Within r2SCAN+rVV10 with HSE06 band edges, BaCl2(100) [Pnma] grown on SnO2(100) [P4_2/mnm] is found to have a valence band lineup (BaCl2 measured from SnO2) of 0.267 eV and a conduction band lineup (BaCl2 measured from SnO2) of 3.67 eV.
Within r2SCAN+rVV10 with HSE06 band edges, the Al(100) [Fm-3m]/BaWO4(001) [I4_1/a] interface (remark: this method failed a lab check: a barrier's change between two metals on one substrate) is found to have an E_c − E_F at the interface of 0.794 eV and an E_F − E_v at the interface of 5.42 eV.
a ZrSi2/GaAs(110) Schottky contact was studied in r2SCAN with HSE06 band edges (remark: this method failed a lab check: a barrier's change between two contacts on one III–V crystal; this method failed a lab check: a barrier's change between two nitrides or other such compounds on Si or Ge), where its E_c − E_F at the interface equals 0.648 eV and its E_F − E_v at the interface equals 0.577 eV.
Cd3Ta on amorphous ZrO2 was studied in DFT-r2SCAN (remark: a learned potential made the glass; this method failed a lab check: effective work function on HfO₂), where its effective work function equals 3.87 eV.
double perovskite BYNO was studied in DFT-HSE06, where its computed band gap E_g equals 4.50 eV. In experiments on Ba2YNbO6 (Fm-3m), the band gap is 3.8 eV (powder, diffuse reflectance).
a ScTaO4(11-1) [P2/c]/TaON(111) [P2_1/c] junction was studied in r2SCAN+rVV10, where its work of separation equals 2.76 J m⁻², its closest atomic contact across the interface equals 1.99 Å and its interface dipole equals -0.160 eV.
HfIn on an a-Al2O3 substrate was studied in DFT-r2SCAN (remark: a learned potential made the glass; this method failed a lab check: effective work function on HfO₂), where its effective work function equals 3.79 eV.
a BaMg2P2(0001) [P-3m1]/ZnTe(110) [F-43m] junction, coincidence cell 4 was studied in r2SCAN+rVV10, where its work of separation equals 0.448 J m⁻², its closest atomic contact across the interface equals 2.31 Å and its interface dipole equals -0.958 eV.
Within r2SCAN+rVV10, a Hf2Ge(211) [I4/mcm]/WC(10-10) [P-6m2] junction is found to have a work of separation of 4.29 J m⁻², a closest atomic contact across the interface of 1.98 Å and a work function difference (Hf2Ge minus WC) of -1.22 eV.
AlP(111)A [F-43m] grown on RbLaO2(0001) [R-3m], coincidence cell 3 was studied in r2SCAN+rVV10 with HSE06 band edges, where its valence band lineup (AlP measured from RbLaO2) equals -1.09 eV and its conduction band lineup (AlP measured from RbLaO2) equals -3.57 eV.
a V(100) [Im-3m]/AgScO2(01-12) [R-3m] junction was studied in r2SCAN+rVV10, where its closest atomic contact across the interface equals 1.85 Å and its interface dipole equals 0.593 eV.
Within r2SCAN+rVV10 with HSE06 band edges, the Ca(100) [Fm-3m]/Bi2TeO5(100) [Aem2] interface (remark: this method failed a lab check: a barrier's change between two metals on one substrate) is found to have an E_c − E_F at the interface of 0.894 eV and an E_F − E_v at the interface of 2.19 eV.